Calculated properties

MgNi2 [Pnma] was studied in PET-OMat-S (machine-learned potential), where its formation energy equals -0.08 eV per atom. When MgNi2 (P63/mmc) is measured, the formation enthalpy is -53.09 kJ/mol (calorimetry). HfSn3O8 [Cmmm] (-2.25% (100) biaxial strain, out-of-plane dimension fixed) was studied in SCAN, where its calculated band gap equals 2.94 eV. Within TM, Pd2Zn3 [P-3m1] (+3% biaxial strain in the (0001) plane, other dimensions held) is found to have a calculated band gap of 0.00 eV. NaCl-type GaTe (uniaxial [001] strain of +0.75%) was studied in OFR2, where its volume equals 24.3 Å³ per atom. Measurements on unstrained GaTe (C2/m) find a volume of 29.94 Å³/atom (diffraction). CaLaRu4Ge4 [P4/mmm] was studied in HSE06 hybrid DFT, where its formation energy equals -0.72 eV per atom. Within r2SCAN0, K3Mg2F7 [I4/mmm] (-3% (001) biaxial strain) is found to have a calculated band gap of 10.55 eV. TlZn2I5 [C2] (on the lattice of CsZn2I5) was studied in r2SCAN meta-GGA (remark: doubtful), where its electron effective mass equals 0.80 electron masses. Within DFT (PBEsol), NiAs-type IrSb is found to have a bulk modulus of 182 GPa.